Simulation summary

crystal & symmetry & system & method & remark & result & observed \\
\hline
monoclinic TaVO5 & C2/m & +1% biaxial strain in the (001) plane & PBE & - & strain energy per atom 1.593 meV/atom; half-trace of the in-plane stress tensor (compression negative) 1.703 GPa & - \\
HfVN2 & P4/mmm & - & PBEsol & doubtful & spin polarisation in the vicinity of the Fermi level 37.23 %; largest local spin magnetic moment μ_spin 0.832 μB & - \\
rock-salt cadmium sulfide & - & +4.5% biaxial strain in the (001) plane, other dimensions held & MACE-MPA-0 (machine-learned potential) & - & minimum optical phonon frequency ω_min at the Γ point (imaginary modes negative) -64.69 cm-1 & - \\
orthorhombic ordered Hf0.25Zr0.375Ti0.375Si & Pmm2 & at 6 GPa & r2SCAN & - & maximum distance from Hf to its first-shell neighbors 3.230 angstrom; volume change -4.620 % & - \\
orthorhombic ordered In0.5Al0.5As0.5Sb0.5 & Pmm2 & on the lattice of GaAlAsSb & PET-OMat-S (machine-learned potential) & - & minimum optical phonon frequency ω_min at the Γ point (imaginary modes negative) 38.17 cm-1 & - \\
trigonal In2CrO6 & P-31m & +1.5% uniaxial strain along [0001] & PBEsol & without LO-TO splitting & highest-frequency Γ mode without LO–TO splitting 731 cm-1 & - \\
tetragonal magnesium chromite (MgCr2O4) & I4_1/amd & +3% biaxial strain in the (001) plane & PBEsol & - & calculated energy band gap 1.39 eV & MgCr2O4 (Fd-3m): band gap 3.1 eV (nanostructure) \\
ZrPtSe4 & P-3m1 & - & GFN1-xTB (tight binding) & doubtful: it relaxed to a cell whose proportions differ from the given one's by over 8% & calculated energy band gap 0.00 eV & - \\
rhombohedral ordered IrGe0.25Si0.75 & R3 & - & MACE-MPA-0 (machine-learned potential) & - & V/N 13.6 A^3/atom & - \\
half-Heusler ZrPtGe & - & on the lattice of TiPtGe & PET-OMat-S (machine-learned potential) & without LO-TO splitting & highest-frequency Γ mode without LO–TO splitting 245 cm-1 & - \\
GaAl6PAs6 & Imm2 & +1.5% shear strain between [010] and [100] & PBE & - & mean nearest-neighbour distance 2.464 angstrom; smallest first-neighbour distance of aluminum 2.417 angstrom; maximum distance from Al to its first-shell neighbors 2.478 angstrom & - \\
trigonal ordered Si0.125Ge0.875 & P3m1 & -4.5% uniaxial strain along [0001] & PET-OMAD-S (machine-learned potential) & - & V/N 21.8 A^3/atom & - \\
hcp nickel & P6_3/mmc & - & r2SCAN+rVV10 & - & total magnetic moment per atom 0.68 μ_B/atom & Ni (Fm-3m): saturation moment per atom 0.6 μB (bulk) \\
orthorhombic HfNb3O8 & Cmmm & - & PBE & - & V/N 12.2 A^3/atom & - \\
Re4S4Se3Te & P3m1 & - & PBE+D3(BJ) & - & ρ_calc 9.157 g cm⁻³; mean nearest-neighbour distance 2.474 angstrom; unit cell dimension a 3.239 angstrom; c 24.70 angstrom; average distance from the Re site to its 6 nearest neighbors 2.487 angstrom & - \\
1T-hafnium diselenide & - & - & PBE+D3(BJ) & without LO-TO splitting & highest-frequency Γ mode without LO–TO splitting 220 cm-1 & - \\
hexagonal boron arsenide (BAs) & P6_3/mmc & - & LDA+SOC & - & calculated energy band gap 0.00 eV & BAs (cubic, F-43m): band gap 1.81 eV \\
orthorhombic ordered Ta0.5Nb0.5O2 & Cmmm & at 3 GPa & PBEsol & - & maximum distance from O to its first-shell neighbors 2.062 angstrom; volume change -1.114 % & - \\
orthorhombic Si8CGe7 & Amm2 & -2% uniaxial strain along [100] & r2SCAN & - & electronic DOS in a window of about ±0.4 eV centered on the Fermi energy 0.044 states/eV per atom; strain energy per atom 4.216 meV/atom; uniaxial tensile stress (negative in compression) -3.422 GPa & - \\
trigonal ScGaAlN3 & P3m1 & +5.4% shear strain between [1-100] and [11-20] & GLLB-SC & - & hole conductivity effective mass (directional harmonic mean) 0.686 m₀ & - \\
SrCaTi2O6 & P4/mmm & - & LDA & doubtful & hole conductivity effective mass (directional harmonic mean) 1.098 m₀ & - \\
rock-salt YAs & Fm-3m & - & PBE & - & ρ_calc 5.502 g cm⁻³; mean nearest-neighbour distance 2.913 angstrom; unit cell dimension a 5.826 angstrom; average distance from the As site to its 6 nearest neighbors 2.913 angstrom & density 5.59 g/cm³ (298 K), a = 5.786 Å (NaCl type) \\
CdZnO2 & P3m1 & - & SevenNet-0 (machine-learned potential) & - & V/N 14.6 A^3/atom & - \\
perovskite KZnF3 & Pm-3m & +2% uniaxial strain along [001] & PBE & - & average electronic part of the relative permittivity 2.368; directionally averaged long-wavelength refractive index 1.539; refractive index difference n_e − n_o 0.001 & unstrained KZnF3 (Pm-3m): electronic permittivity 2.17 (single crystal, infrared reflectivity at room temperature), refractive index 1.53 (at 589 nm) \\
tetragonal stannous fluoride (SnF2) & P4_2/mnm & - & PBEsol & without LO-TO splitting & highest-frequency Γ mode without LO–TO splitting 349 cm-1 & - \\
Ir2AlSi2 & P-3m1 & - & PBE & - & electronic DOS in a window of about ±0.2 eV centered on the Fermi energy 0.206 states/eV per atom & - \\
w-boron nitride & - & +1.5% uniaxial strain along [0001] & r2SCAN & - & calculated energy band gap 5.71 eV & unstrained BN (hexagonal, P63/mmc): band gap 6.4 eV (approximate) \\
CaZnO2 & P3m1 & at 0.5 GPa & CHGNet 0.3.0 (machine-learned potential) & - & single-crystal elastic constant C44 20.84 GPa; isotropic Poisson ratio (VRH) 0.388; polycrystalline longitudinal sound velocity 5.801 km/s; polycrystalline transverse sound velocity 2.484 km/s; Debye temperature derived from elastic moduli 338.1 K & - \\
orthorhombic Sb2SSeI2 & Pmn2_1 & - & PBEsol+D3 & - & calculated minimum direct band gap 1.415 eV & - \\
rock-salt SmO & - & at 12 GPa & SevenNet-l3i5 (machine-learned potential) & without LO-TO splitting & highest-frequency Γ mode without LO–TO splitting 316 cm-1 & - \\
rhombohedral Nb3V3Mn2 & R3m & - & PET-OMat-S (machine-learned potential) & - & single-crystal elastic constant C44 60.52 GPa; isotropic Poisson ratio (VRH) 0.393; polycrystalline longitudinal sound velocity 5.710 km/s; polycrystalline transverse sound velocity 2.396 km/s; Debye temperature derived from elastic moduli 330.7 K & - \\
rhombohedral ordered Sn0.4Ge0.3Si0.3 & R3m & +5.4% shear strain between [11-20] and [0001] & PBE & - & electronic DOS in a window of about ±0.2 eV centered on the Fermi energy 0.105 states/eV per atom; strain energy per atom 7.020 meV/atom; shear component of the stress tensor 1.492 GPa & - \\